Calculations on Al₄GaInP₂As₄ (Cm, #8) ((100) biaxial strain, ε = +3%) with DFT-PBEsol yield a mean atomic volume of 24 Å³ per atom. With MACE-MPA-0 (machine-learned potential), we obtain for Y2TeSeF2 (C2/m) a mean atomic volume of 24 Å³ per atom. Calculations on Be₄HgSe₂Te₃ (R3m, #160) with HISS yield a mean atomic volume of 22 Å³ per atom. Calculations on Zn3V2O8 (P-1) with DFT-r2SCAN yield a mean atomic volume of 12 Å³ per atom. As measured, FeAs2 (Pnnm) has a volume of 15.24 Å³/atom (diffraction). Calculations on FeAs₂ (Pnnm, #58) with TM yield a mean atomic volume of 15 Å³ per atom. Calculations on Ni₄SnZr (F4̄3m, #216) (pressure: 2.5 GPa) with DFT-PBEsol yield a mean atomic volume of 13 Å³ per atom. With PET-OMAD-S (machine-learned potential), we obtain for ZnCd₅SeS₃Te₂ (Cm, #8) ((010) biaxial strain, ε = -3%) a mean atomic volume of 27 Å³ per atom. Calculations on YSrBa₂ (Pmmm, #47) with PET-MAD-S 1.6 (machine-learned potential) yield a mean atomic volume of 49 Å³ per atom. With DFT-PBEsol, we obtain for HfCuGe (P63/mmc) a mean atomic volume of 16 Å³ per atom. With DFT-r2SCAN, we obtain for Y₄MgSe₇ (Cm, #8) (+3% uniaxial deformation along [010]) a mean atomic volume of 26 Å³ per atom. Calculations on In₆Au₂AgNi₃ (R3̄, #148) with r²SCAN+SOC yield a mean atomic volume of 20 Å³ per atom. With BEEF-vdW, we obtain for LaPbO (P4/nmm) a mean atomic volume of 25 Å³ per atom. With rigid-ion Morse (force field), we obtain for ZrBa₂GeO₆ (Fm3̄m, #225) a mean atomic volume of 13 Å³ per atom. Calculations on LuFBr2 (Immm) with SevenNet-l3i5+D3(BJ) (machine-learned potential) yield a mean atomic volume of 27 Å³ per atom. Calculations on Al₉Nb₂Ti (Fmmm, #69) (pressure: 2.5 GPa) with r²SCAN+SOC yield a mean atomic volume of 15 Å³ per atom. With r²SCAN+rVV10, we obtain for WZrS₂Te₂ (P3m1, #156) (pressure: 6 GPa) a mean atomic volume of 21 Å³ per atom.